Computed values

Crystal & Space group & System & Theory & Remark & Result & lab value \\
\hline
ordered Cd$_{0.25}$Mg$_{0.25}$Zn$_{0.5}$S & P3m1 & - & DFT-LDA & - & theoretical largest energy gap near the Fermi level 1.470 eV; theoretical electronic gap between occupied and empty levels 1.470 eV & - \\
GeIn$_2$Te$_4$ & R3m & Br$_\text{Te}$ (next to 3 Ge and 3 In), 25% Br substitution & r²SCAN+rVV10 & - & a-axis length 4.198 angstrom; c-axis length 42.45 angstrom; mean dopant–neighbour distance over the 6 closest atoms 3.241 angstrom; volume change per atom 3.134 % & - \\
CrSi & P2$_1$3 & neutral H$_\text{i}$, supercell size: 32 atoms, chemical potential limit: Cr-rich & PW91 & doubtful: it includes the strain energy of another functional's geometry & energy of formation 0.3 eV & - \\
Hg$_2$MgTe$_3$(100) slab & I-4m2 & 4.6-Å-thick slab & DFT (PBEsol) & - & electron affinity 3.8 eV & - \\
GeTe(001) slab & Pnma & 6.4-Å-thick slab & DFT (PBE) & - & nearest-neighbor distance averaged over all atoms 2.694 angstrom; height difference between the highest and lowest nuclei in the film 4.140 angstrom; minimum nearest-neighbour distance 2.574 angstrom & - \\
GaIn$_2$As$_2$Sb(11-20) slab & P3m1 & 6.5-Å-thick slab & DFT (PBEsol) & - & electron affinity 4.6 eV & - \\
rhombohedral GeSe & R3m & (11-20) surface, 15.7 Å film & HSE06@PBE & - & ionization potential (IP) 4.9 eV & GeSe (orthorhombic (GeS-type, Pnma)): ionisation energy = 5.47 eV (photoemission) \\
orthorhombic SiP & - & atomically thin sheet, 2-layer stack & PBE+D3(BJ) & - & theoretical minimum direct band gap 1.496 eV & bulk SiP (Cmc21): band gap = 1.71 eV \\
GeSSe & - & I$_\text{S}$ in a sheet, site fraction 1/12 & optB86b-vdW & - & theoretical electronic gap between occupied and empty levels 0.000 eV & - \\
ordered Ga$_{0.5}$Al$_{0.5}$Te & - & neutral Ga$_\text{Te}$ (next to 3 Ga) in a sheet, in-plane strain ε$_{xx}$ = ε$_{yy}$ = -0.8%, 36 atoms per cell, elemental reference states & DFT (PBEsol) & - & energy of formation 2.2 eV & - \\
Sc4In3N7 & C2/m & Cd substituting for In (site 1 of 2), 1 in 6 & DFT (PBEsol) & - & theoretical largest energy gap near the Fermi level 1.279 eV; theoretical electronic gap between occupied and empty levels 0.000 eV & - \\
Si$_5$CGe$_4$(100) slab & Imm2 & 7.5-Å-thick slab & DFT-LDA & doubtful: it includes the strain energy of another functional's geometry & surface energy σ 1.2 J/m^2 & - \\
Sn$_3$CuAu$_2$ & P-3m1 & - & DFT (PBEsol) & - & lowest optical-branch frequency at the BZ center (negative for an imaginary mode) 33.63 cm^-1 & - \\
TiGe$_2$O$_6$(001) slab & C2 & 11.6-Å-thick slab & HSEsol & - & theoretical bandgap energy 5.3 eV & - \\
TiNb2CN2 & P-3m1 & - & DFT (PBEsol) & - & DOS near E$_F$ (about ±0.4 eV) 0.431 states/eV per atom & - \\
ordered NbAs$_{0.5}$P$_{0.5}$ & Imm2 & neutral V$_\text{Nb}$ (next to 4 As and 2 P), +2% biaxial strain in the (001) plane ({001} in the parent tetragonal cell), 36-atom supercell, referenced to the pure elements & DFT (PBEsol) & doubtful: it includes the strain energy of another functional's geometry & energy of formation 4.2 eV & - \\